{"formula": "ZrSiO4", "sg": "F-43m", "case": "at 1.5 GPa", "xc": "GGA-PBEsol", "length of lattice vector a [Å]": 8.215, "D_calc [g/cm³]": 2.196, "mean NN distance [Å]": 1.674, "mean distance d_avg of the 4 nearest atoms from the Zr site [Å]": 1.935, "observed": "ZrSiO4 (zircon, I41/amd) at ambient pressure: density = 4.7 g/cm³ (298 K)"}
{"formula": "SnSi3O8", "sg": "Immm", "case": "+3% biaxial strain in the (010) plane", "xc": "GGA-PBEsol", "remark": "without LO-TO splitting", "maximum zone-center phonon frequency (no LO-TO splitting) [cm^-1]": 849}
{"formula": "Hg4SeTe3", "sg": "R3m", "case": "-0.5% uniaxial strain along [0001]", "xc": "AM05", "atomic volume [Å3/atom]": 33.5}
{"formula": "BaPt5", "sg": "P6/mmm", "case": "+1.5% biaxial strain in the (0001) plane", "xc": "GGA-PBEsol", "D(E) averaged from about 0.2 eV below to about 0.2 eV above EF [states/eV per atom]": 0.668}
{"formula": "FeNbTe3", "sg": "P21/m", "case": "no spin", "xc": "r2SCAN+rVV10", "D(E) averaged from about 0.2 eV below to about 0.2 eV above EF [states/eV per atom]": 0.756}
{"formula": "MgZnO2", "sg": "R-3m", "xc": "HSE06@PBE", "computed lowest direct band-gap energy E_dir [eV]": 4.846, "observed": "MgZnO2 (alloy, P63mc): band gap = 4.5 eV (film)"}
{"formula": "NaCl-type BaO", "xc": "revPBE+D3(BJ)", "computed bandgap [eV]": 2.18, "observed": "band gap = 4.0 eV (rocksalt)"}
{"formula": "SrInCoO4", "sg": "P-6", "xc": "r²SCAN", "largest atomic spin magnetic moment [Bohr magnetons]": 3.030}
{"formula": "stannite-type Cu2ZnSnSe4", "case": "-2.4% biaxial strain in the (110) plane", "xc": "GGA-PBEsol", "strain perpendicular to the (110) plane [%]": 2.241}
{"formula": "HfMoN2", "sg": "No. 164", "xc": "PET-OMat-S (machine-learned potential)", "remark": "without LO-TO splitting", "maximum zone-center phonon frequency (no LO-TO splitting) [cm^-1]": 506}
{"formula": "Zr3TiO8", "sg": "No. 115", "case": "at 5 GPa", "xc": "GGA-PBEsol", "volume strain εV [%]": -2.515}
{"formula": "bcc Fe", "case": "+1% biaxial strain in the (001) plane", "xc": "revTPSS", "D(E) averaged from about 0.2 eV below to about 0.2 eV above EF [states/eV per atom]": 0.917, "mean magnitude of the group velocity on the Fermi surface [10⁵ m/s]": 4.104, "spin polarization near the Fermi level [%]": 46.71, "largest atomic spin magnetic moment [Bohr magnetons]": 2.173, "energy difference ΔE with respect to the unstrained lattice [meV/atom]": 2.037, "avg. in-plane stress (+ = tension) [GPa]": 3.090, "observed": "unstrained Fe (Im-3m): ordered moment = 2.18 μB (for Fe, spin moment, 3d plus 4s, neutron diffraction)"}
{"formula": "TiMoSi4", "sg": "No. 38", "xc": "GGA-PBEsol", "length of lattice vector a [Å]": 3.575, "lattice constant b [Å]": 3.455, "unit-cell parameter c [Å]": 13.46, "D_calc [g/cm³]": 5.116, "mean NN distance [Å]": 2.489}
{"formula": "NaLa2FeO6", "sg": "No. 148", "xc": "GGA-PBEsol", "remark": "doubtful", "hole conductivity effective mass (directional harmonic mean) [m_0]": 4.718}
{"formula": "La2FeAlO6", "sg": "No. 148", "case": "-1.6% biaxial strain in the (0001) plane", "xc": "GGA-PBEsol", "length of lattice vector a [Å]": 5.277, "unit-cell parameter c [Å]": 13.15, "D_calc [g/cm³]": 7.170, "mean NN distance [Å]": 1.994, "minimum first-shell coordination distance d_min of Al [Å]": 1.871, "largest Al–ligand distance in the first coordination shell [Å]": 1.871}
{"formula": "HfZrSiGeO8", "sg": "No. 82", "case": "+3.38% shear strain between [110] and [001]", "xc": "PBE0@PBE", "computed bandgap [eV]": 6.85}